Calculated properties

TiCoSi [P-62m], -2% uniaxial strain along [1-100] by PET-OMat-S (machine-learned potential) -> volume 12.9 Å3/atom
rock-salt titanium carbide [Fm-3m], at 5 GPa by MEAM (force field) -> volume 10.6 Å3/atom [experiment: TiC (Fm-3m) at ambient pressure: volume = 10.13 Å³/atom (diffraction)]
MgPtAs2 [R3m] by DFT-PBE -> volume 24.6 Å3/atom
Mg2NiCd2Zn [F222] by vdW-DF2 -> volume 19.3 Å3/atom
WS2 (tungsten disulfide) [P-3m1] by PBE+D3(BJ) -> volume 17.2 Å3/atom [experiment: WS2 (R3m): volume = 17.74 Å³/atom (diffraction)]
In2Ga2SSe3 [P3m1], -1% uniaxial strain along [11-20] by PBEsol+D3 -> volume 25.6 Å3/atom
NiSi2 (nickel disilicide) [P-3m1] by MACE-MPA-0 (machine-learned potential) -> volume 12.8 Å3/atom [experiment: NiSi2 (Fm-3m): volume = 13.17 Å³/atom (diffraction)]
Cd4As2Se [P-6m2] by DFT (LDA) -> volume 28.2 Å3/atom